DFT results

According to DFT (PBE), orthorhombic O<sub>5</sub>Ta<sub>2</sub> [Cmmm, #65] has an a of 3.866 Å, a b lattice parameter of 13.14 Å and a unit-cell edge length c of 3.886 Å.
According to DFT (r2SCAN), Zn substituting for Cu in InCu3O2 [R-3m] (1 in 12) (remark: doubtful: it includes the strain energy of another functional's geometry) has a ΔE<sub>sub</sub> of 0.13 eV.
According to DFT (PBEsol), the (11-20) surface of Al3PAs2 [P3m1] (4.0 Å film) has a VBM depth below vacuum of 5.78 eV.
According to PET-OMat-S+D3(BJ) (machine-learned potential), SnPtS4 [P2/m] has an incompressibility of 48 GPa.
According to DFT (LDA), rhombohedral PbSSnTe [R3m, #160] (remark: without LO-TO splitting) has a highest optical phonon frequency at Γ of 166 cm^-1.
At the MACE-MPA-0 (machine-learned potential) level, cubic AlO<sub>6</sub>Pb<sub>2</sub>Ta [Fm-3m, #225] shows an incompressibility of 166 GPa.
As measured, BNi (Cmcm) has a = 2.925, b = 7.396, c = 2.966 Å (diffraction, on the paper's own axes). According to DFT (PBEsol), CrB-type BNi has an a of 2.890 Å, a b lattice parameter of 7.308 Å and a unit-cell edge length c of 2.969 Å.
According to optB86b-vdW, a substitutional Sb impurity at the Se site in trigonal ordered WS<sub>1.5</sub>Se<sub>0.5</sub> [P-3m1, #164] (substitution level 1/6) (remark: doubtful: the moment doesn't fit the electron count, so bands are partly filled on this k-mesh) has a total magnetization of the cell of 0.766 Bohr magnetons and a highest spin magnetic moment among all atomic sites of 0.115 Bohr magnetons.
According to WC, the neutral H self-interstitial in cubic HTi [Fm-3m, #225] (simulation box of 54 atoms) has a N(E) within ~0.4 eV of E<sub>F</sub> of 0.833 states/eV per atom.
According to DFT (r2SCAN), monoclinic BiPd<sub>3</sub>SbSe<sub>2</sub> [C2/m, #12] (remark: doubtful: it includes the strain energy of another functional's geometry) has a formation energy per atom of -0.39 eV/atom.
According to DFT (LDA), the (010) face of orthorhombic ordered Sc<sub>0.5</sub>Al<sub>0.5</sub>N [Pna2<sub>1</sub>, #33] (13.7 Å thick film) has a calculated lowest direct band-gap energy E<sub>dir</sub> of 2.712 eV.
At the SCAN level, the (0001) face of β-Ge<sub>3</sub>N<sub>4</sub> [P6<sub>3</sub>/m, #176] (4.6 Å thick film) shows an E<sub>vac</sub> − E<sub>CBM</sub> of 5.70 eV.